When Ca2AuSb [P4/mmm] is calculated with DFT (LDA), the density of electronic states g(E) within roughly 0.2 eV on either side of the Fermi level is 0.296 states/eV per atom and the average electron speed at the Fermi level is 6.701 10⁵ m/s.
When Hf2MoIn [P4/mmm] (pressurized to 6 GPa) is calculated with optB86b-vdW, the atomic volume is 18.9 Å³ per atom.
When ordered Mg0.5Cd0.5O [Pmmn] is calculated with PET-MAD-S 1.6 (machine-learned potential), the lowest zone-center optical phonon frequency (negative if imaginary) is 97.10 cm⁻¹, the mean phonon thermal conductivity κph at a temperature of 300 K is 6.416 W m⁻¹ K⁻¹ and the mean κ_lat of the monoisotopic crystal at room temperature is 6.473 W m⁻¹ K⁻¹.
When ZnN6 [P2_1/c] is calculated with rVV10, the computed lowest direct bandgap is 3.651 eV.
When BaInP [P3m1] is calculated with DFT (PBEsol), the ΔEf is -0.69 eV/atom.
When LaYO3 [Imma] is calculated with DFT (r2SCAN), the mass per unit volume is 5.919 g/cc, the average nearest-neighbor distance is 2.263 angstrom, the cell parameter a is 6.009 angstrom, the length of lattice vector b is 8.673 angstrom, the cell length c is 5.939 angstrom and the shortest distance between yttrium and a neighbouring atom is 2.226 angstrom.
When ZrMoGe4 [Cmmm] is calculated with LAK, the density of electronic states g(E) within roughly 0.2 eV on either side of the Fermi level is 0.364 states/eV per atom.
We ran DFT (r2SCAN) on LaYTl2S4 [P2/m] (+1.6% (001) biaxial strain) and found that its longest S–neighbour distance in the first coordination sphere is 3.343 angstrom and its strain perpendicular to the (001) plane is -1.346 %.
We ran PET-OMAD-S (machine-learned potential) on InAl4PAs4 [Cm] and found that its θD from elastic constants is 342.9 K.
We ran PET-MAD-S 1.6 (machine-learned potential) on CaInLiS3 [C2/m] and found that its atomic volume is 20.1 Å³ per atom.
When BiNbO4 [P2/c] is calculated with hybrid DFT (HSE06), the computed Eg is 3.32 eV. In experiments on BiNbO4 (phase not stated), the band gap is 2.6 eV.
When Ba3PtAu2As3 [R32] is calculated with hybrid DFT (HSE06), the atomic volume is 27.1 Å³ per atom.
When CsTlZrF6 [P312] is calculated with hybrid DFT (HSE06), the computed lowest direct bandgap is 6.385 eV.
We ran r2SCAN+rVV10+SOC on Zr3Au2Ga [P4/mmm] and found that its ΔEf is -0.60 eV/atom.
When ordered Ba0.8Sr0.2Te [R-3m] is calculated with r2SCAN+D3(BJ), the ΔEf is -2.11 eV/atom.
We ran DFT (r2SCAN) on Pb3MgSe2Te2 [R3m] and found that its ΔEf is -0.71 eV/atom.
When Y4CNO2 [I4/mmm] is calculated with r2SCAN+rVV10, the density of electronic states g(E) within roughly 0.2 eV on either side of the Fermi level is 0.174 states/eV per atom.
We ran WC on chalcopyrite ZnGeN2 (remark: doubtful: it includes the strain energy of another functional's geometry) and found that its ΔEf is -0.28 eV/atom.
When Ge5Si [I-4m2] (ε_biax = +1.6% in the (001) plane, all other strains zero) is calculated with Tersoff (force field), the strain energy is 6.404 meV atom⁻¹ and the mean in-plane stress σ∥ (positive = tensile) is 2.803 GPa.
When GaAl2PAs2 [I-4m2] (+2% uniaxial deformation along [001]) is calculated with PET-MAD-S 1.6 (machine-learned potential), the atomic volume is 22.2 Å³ per atom.
We ran DFT (PBEsol) on SrScAu2Ga2 [P-3m1] and found that its density of electronic states g(E) within roughly 0.2 eV on either side of the Fermi level is 0.467 states/eV per atom.
We ran DFT (PBEsol) on Zr2AlN3 [Immm] and found that its ΔEf is -1.56 eV/atom.
We ran BLYP on NbIr2 [I4/mmm] and found that its lowest zone-center optical phonon frequency (negative if imaginary) is 42.10 cm⁻¹.
We ran DFT (PBEsol) on Zr2NbRh [P4/mmm] (same cell size and shape as Zr2NbAu) and found that its density of electronic states g(E) within roughly 0.2 eV on either side of the Fermi level is 1.117 states/eV per atom, its average electron speed at the Fermi level is 3.536 10⁵ m/s, its orientationally averaged unscreened plasma frequency is 5.060 eV, its free-carrier plasma energy in the ab plane is 5.250 eV, its intraband plasma frequency ωp (E ∥ c) is 4.656 eV and its directionally averaged resistivity–mean free path product is 8.427 10⁻¹⁶ Ω m².
We ran Stillinger-Weber (force field) on ordered Cd0.625Hg0.375S [P3m1] (ε_biax = -3% in the (0001) plane, all other strains zero) and found that its lowest zone-center optical phonon frequency (negative if imaginary) is 26.81 cm⁻¹.
When CuNiO2 [C2/m] (-1% biaxial strain in the (001) plane) is calculated with DFT (PBEsol), the lowest zone-center optical phonon frequency (negative if imaginary) is 121.9 cm⁻¹.
We ran hybrid DFT (HSE06) on ordered W0.5Mo0.5N [Amm2] and found that its density of electronic states g(E) within roughly 0.2 eV on either side of the Fermi level is 0.456 states/eV per atom.
When Hf4ZnN2S [P-6m2] is calculated with vdW-DF2, the computed Eg is 0.00 eV.
When hcp Fe [P63/mmc] (+1.5% biaxial strain in the (11-20) plane) is calculated with r2SCAN+rVV10, the atomic volume is 10.0 Å³ per atom. Experimentally, unstrained Fe (Im-3m) has a volume of 11.70 Å³/atom (8 K, diffraction).
We ran AM05 on α-Ti [P6_3/mmc] and found that its atomic volume is 16.7 Å³ per atom. When it is measured, the volume is 17.66 Å³/atom (diffraction).
When Y3ScCu4 [P4/mmm] (on the lattice of Y3ScIr4) is calculated with DFT (r2SCAN), the density of electronic states g(E) within roughly 0.2 eV on either side of the Fermi level is 0.573 states/eV per atom.
When Sc4SiGeS2 [I-4m2] is calculated with hybrid DFT (HSE06), the atomic volume is 19.2 Å³ per atom.